DFT (PBEsol) gives the (110) surface of Ti2ZrCN2 [I4/mmm] (4.4 Å film) a surface formation energy of 1.51 J m⁻².

DFT (LDA) gives MgZnSiO4 [Imma] (remark: doubtful: it includes the strain energy of another functional's geometry) a formation enthalpy of -2.59 eV/atom.

DFT (PBE) predicts that a germanium triphosphide(10-11) slab [R-3m] (10.3 Å slab) (remark: doubtful: it includes the strain energy of another functional's geometry) has a surface formation energy of 0.43 J m⁻².

hybrid DFT (HSE06) predicts that a neutral As-on-Al antisite (site 2 of 2) in Al2BAs3 [P3m1] (24-atom cell) (remark: doubtful) has a net magnetic moment of the simulation cell (spin only) of 0.500 μ_B and a maximum spin magnetic moment on a single atom of 0.054 μ_B.

DFT (r2SCAN) predicts that Mg at the Ti position in FeB-type titanium monosilicide [Pnma] (doped with 25% magnesium) has an electronic DOS in a window of about ±0.4 eV centered on the Fermi energy of 0.503 states/eV per atom.

In the lab, HfGeO4 (I41/a) shows a volume of 10.34 Å³/atom (diffraction). DFT (PBEsol) gives HfGeO4 [I-4m2] an atomic volume of 12.2 A^3/atom.

Experimentally, TaSi2 (P6222) has a work function of 4.71 eV (298 K). DFT (PBEsol) predicts that a hexagonal tantalum disilicide(0001) slab (11.0 Å slab) has a workfunction of 4.51 eV.

DFT (PBEsol) gives a lithium metatitanate(010) slab [C2/c] (8.6 Å slab) an E_vac − E_CBM of 4.31 eV.

DFT (PBEsol) predicts that Cl substituting for S (next to 2 Hf and 1 Sn) in a sheet of HfSnS4 (4.17% Cl) has an electronic DOS in a window of about ±0.4 eV centered on the Fermi energy of 0.075 states/eV per atom.

PET-OMAD-S (machine-learned potential) predicts that the (11-20) surface of Sn3C2Ge [P3m1] (7.6 Å film) has a surface formation energy of 0.93 J m⁻².

DFT (PBEsol) gives ThPd [Pnma] (remark: without LO-TO splitting) a highest Γ-point phonon frequency of 140 1/cm.

DFT (PBE) predicts that rocksalt cadmium oxide has an electronic DOS in a window of about ±0.4 eV centered on the Fermi energy of 0.044 states/eV per atom.

In experiments on LiTaO3 (R3c), the volume is 10.57 Å³/atom (293 K, diffraction). DFT (PBE) gives lithium tantalate [R-3c] an atomic volume of 10.8 A^3/atom.

DFT (r2SCAN) gives a CsTlClI(110) slab [P4mm] (10.2 Å slab) an E_vac − E_CBM of 1.87 eV.

SevenNet-l3i5 (machine-learned potential) predicts that HfTaSi [Fmmm] has a formation enthalpy of -0.63 eV/atom.

DFT (PBEsol) predicts that a neutral missing Zn atom in CdZnS2 [P3m1] (cell size N_atoms = 36) (remark: doubtful: the moment doesn't fit the electron count, so bands are partly filled on this k-mesh) has a net magnetic moment of the simulation cell (spin only) of 0.501 μ_B and a maximum spin magnetic moment on a single atom of 0.064 μ_B.